Calculated properties

Be2Au (Fd-3m) | HISS+SOC | volume: 10.8 Å³ per atom
CsMgAs (#129) | HSEsol | computed min. direct gap: 1.863 eV
stannite-type Cu<sub>2</sub>HgSiTe<sub>4</sub>, +1.6% uniaxial deformation along [100] | PBE0+SOC | computed energy gap: 1.20 eV
RbLiTa<sub>2</sub>O<sub>6</sub> (#25) | DFT (PBEsol) | calculated density: 7.161 g cm⁻³ | average distance from each atom to its closest neighbor: 2.032 angstrom | lattice constant a: 3.990 angstrom | length of lattice vector b: 7.964 angstrom | c: 4.016 angstrom | average Rb-site bond length (12 nearest neighbors): 2.854 angstrom
Ta<sub>2</sub>Pd (#129) | r2SCAN+rVV10 | computed energy gap: 0.00 eV
TlCdFBr<sub>2</sub> (#11), under biaxial strain of +0.5% in the (001) plane | rVV10 (remark: without LO-TO splitting) | top zone-centre optical mode: 318 cm⁻¹
CsK4CuO2Se (P4/mmm), +1.5% uniaxial strain along [001], other dimensions held | PBEsol+D3 | strain energy: 1.157 meV/atom | axial stress under uniaxial loading (tensile positive): 0.893 GPa
Cs<sub>2</sub>Ba<sub>2</sub>AsSb (#99), at 0.5 GPa | r2SCAN+D4 | lowest optical phonon frequency at Γ (imaginary shown as negative): 23.47 cm⁻¹ | average ε<sub>∞</sub>: 5.997 | n<sub>∞</sub> (orientational average): 2.449
ZnZrBi (#129) | r2SCAN+SOC | volume: 22.8 Å³ per atom
Y<sub>2</sub>NiZnC (#123) | r2SCAN meta-GGA | intrinsic resistivity at 300 K: 34.9 μΩ-cm
TaIn<sub>3</sub> (#139) | HSE06 hybrid DFT | bulk modulus B<sub>0</sub>: 108 GPa
InAl<sub>4</sub>PAs<sub>4</sub> (#160), under biaxial strain of +2% in the (0001) plane | r2SCAN meta-GGA | lattice constant a: 4.122 angstrom | c: 49.15 angstrom | calculated density: 3.811 g cm⁻³ | average distance from each atom to its closest neighbor: 2.456 angstrom | shortest Al–neighbor distance in the first coordination shell: 2.375 angstrom | longest Al bond length in the first coordination shell: 2.503 angstrom
InGa<sub>3</sub>P<sub>2</sub>Bi<sub>2</sub> (#38) | TASK | electronic density of states near the Fermi level (within about 0.2 eV): 0.012 states/eV per atom
Sn<sub>3</sub>PtS<sub>6</sub>Se<sub>2</sub> (#156) | r2SCAN+rVV10 | E<sub>f</sub>: -0.54 eV atom⁻¹
GeSe<sub>2</sub>O<sub>6</sub> (#14), under biaxial strain of -1% in the (100) plane | r2SCAN meta-GGA | longest O bond length in the first coordination shell: 1.903 angstrom | out-of-plane strain normal to (100): 0.388 %
FeGa<sub>2</sub>Te<sub>4</sub> (#111), -3.6% uniaxial deformation along [001] | HSE06 hybrid DFT (remark: not the ground state) | volume: 30.6 Å³ per atom
ordered Ge<sub>0.5</sub>Si<sub>0.5</sub>C (#115), under biaxial strain of +1.2% in the (001) plane | PBEsol+D3(BJ) | volume: 11.2 Å³ per atom
Pb3STeSe (C2/m) | DFT (PBEsol) | Voigt–Reuss–Hill shear modulus: 28.23 GPa | VRH Young's modulus: 71.59 GPa | highest zone-center phonon frequency of the computed cell: 187.6 cm⁻¹ | mixing enthalpy with respect to P-3m1 Pb<sub>3</sub>STe<sub>2</sub> and P-3m1 Pb<sub>3</sub>SSe<sub>2</sub>: 13.07 meV/atom | Poisson's ratio ν<sub>H</sub> in the Hill approximation: 0.268 | polycrystalline longitudinal sound velocity: 3.296 km/s
stannite CZTS, +0.75% uniaxial deformation along [100] | PET-OMat-S (machine-learned potential) | volume: 20.4 Å³ per atom [experimental value: unstrained Cu2ZnSnS4 (I-4): volume 20.02 Å³/atom (293 K, diffraction)]
Be<sub>2</sub>Zn<sub>4</sub>S<sub>2</sub>TeSe<sub>3</sub> (#5) | r2SCAN meta-GGA | conduction-band effective mass: 0.20 m₀
Zr<sub>2</sub>VAl<sub>3</sub> (#166), -1.2% uniaxial deformation along [0001] | r2SCAN meta-GGA | volume: 17.6 Å³ per atom
In<sub>3</sub>Al<sub>2</sub>P<sub>3</sub>As<sub>2</sub> (#160), at 6 GPa | PET-MAD-S 1.6 (machine-learned potential) (remark: without LO-TO splitting) | top zone-centre optical mode: 471 cm⁻¹
GeSiCSn (#160) | r2SCAN meta-GGA | E<sub>f</sub>: 0.34 eV atom⁻¹
Zr2AlC MAX phase (P63/mmc) | DFT (PBEsol) | lowest optical phonon frequency at Γ (imaginary shown as negative): 67.90 cm⁻¹
PtBiTe (#31), with the lattice vectors of PtSbTe | MACE-MPA-0 (machine-learned potential) (remark: without LO-TO splitting) | top zone-centre optical mode: 170 cm⁻¹
KLi2As (R3m) | MS0 | volume: 25.1 Å³ per atom
Pb2Sn2Se2STe (Cm), +1% biaxial strain in the (001) plane | HSE06 hybrid DFT | out-of-plane strain normal to (001): -1.701 %
RbNbTe<sub>3</sub> (#36) | PET-OMat-S (machine-learned potential) | E<sub>f</sub>: -0.61 eV atom⁻¹
1T-zirconium disulfide (#164) | HSE06+D3(BJ) | computed energy gap: 1.67 eV [experimental value: band gap 1.7 eV]
Ca<sub>3</sub>W<sub>2</sub>N<sub>6</sub> (#139) | r2SCAN meta-GGA | lowest optical phonon frequency at Γ (imaginary shown as negative): 66.83 cm⁻¹
Sc<sub>2</sub>SnTe (#160) | HSE06 hybrid DFT | E<sub>f</sub>: -0.92 eV atom⁻¹
ZnCN2 (I-42d), at 6 GPa | r2SCAN+D4 | computed min. direct gap: 4.144 eV